First-principles data

At the MACE-MPA-0 (machine-learned potential) level, monoclinic RuCoNi (C2/m) (under uniaxial strain of +3% in the [010] direction) shows a V/N of 12.2 Å3/atom.
According to PBE, YTaO4 (P-4m2) has a V/N of 11.6 Å3/atom. In experiments on YTaO4 (P2/c), the volume is 12.25 Å³/atom (diffraction).